Simulation summary

hexagonal MoN [P6_3/mmc], neutral molybdenum vacancy (site 1 of 2), 32-atom cell, N-rich by LAK (remark: doubtful: it includes the strain energy of another functional's geometry) -> defect formation enthalpy ΔH_f -0.23 eV
hexagonal La2AgCuSi2 [P-6m2], lead substituting for silver, 1 in 4 by GGA-PBEsol -> cell parameter a 4.264 Å, lattice parameter c 8.477 Å, mean dopant–neighbour distance over the 3 closest atoms 2.617 Å, volumetric strain based on volume per atom 1.913 %
trigonal NiCo2SiGe [P3m1] by PET-OMat-S (machine-learned potential) -> atomic volume 12.4 Å^3/atom
cubic TiRuTe(110) surface [F-43m], 4.3 Å film by WC -> ionization potential (IP) 4.02 eV
tetragonal MgHg4Te5(100) surface [I-4m2], 4.6 Å film by GGA-PBE -> calculated E_g 1.74 eV
Zn2SeTe [P3m1], (11-20) surface, 6.3 Å film by PBE+D3(BJ) -> ionization potential (IP) 5.65 eV
rhombohedral In2Ga3As5 [R3m] by r²SCAN+D3(BJ) (remark: doubtful: it includes the strain energy of another functional's geometry) -> formation energy per atom -0.38 eV atom⁻¹
monoclinic Sc2Sb2SeTe5 [Cm] by PBE+D3(BJ) -> atomic volume 27.9 Å^3/atom
cubic perovskite BaZrO3, neutral barium vacancy, 40-atom cell by GGA-PBE (remark: doubtful: the moment doesn't fit the electron count, so bands are partly filled on this k-mesh) -> calculated maximum bandgap in the neighbourhood of the Fermi energy 3.418 eV, calculated energy separation between the highest filled and lowest empty states 0.000 eV [expt.: undoped BaZrO3 (cubic perovskite, Pm-3m): band gap 5.3 eV]
cubic TiCoBi(110) surface [F-43m], 8.4 Å film by GGA-PBEsol -> CBM depth below vacuum 4.01 eV
cubic NbC(001) surface, 4.5 Å film by r²SCAN -> near-Fermi-level density of states (DOS, window half-width ≈ 0.2 eV) 0.335 states/eV per atom
rock-salt SnSe(110) surface [Fm-3m], 4.2 Å film by GGA-PBE -> CBM depth below vacuum 3.59 eV [expt.: SnSe (orthorhombic (GeS-type, Pnma)): electron affinity 4.03 eV ((100) face, photoemission plus optical absorption)]
hexagonal GeO2(0001) surface, 5.6 Å film by PET-OMAD-S (machine-learned potential) -> surface formation energy 1.71 J m⁻²
cubic Co3Fe [Pm-3m] by EAM (force field) -> G_H 49.98 GPa, Hill-averaged Young's modulus 135.8 GPa, elastic stiffness constant C11 184.0 GPa, elastic stiffness constant C12 148.9 GPa, elastic stiffness constant C44 97.30 GPa, Hill-averaged Poisson ratio 0.359
SnGe [P63mc] by DFT-LDA -> calculated energy separation between the highest filled and lowest empty states 0.196 eV
Ni by GGA-PBE -> atomic volume 10.9 Å^3/atom [expt.: volume 10.94 Å³/atom (diffraction)]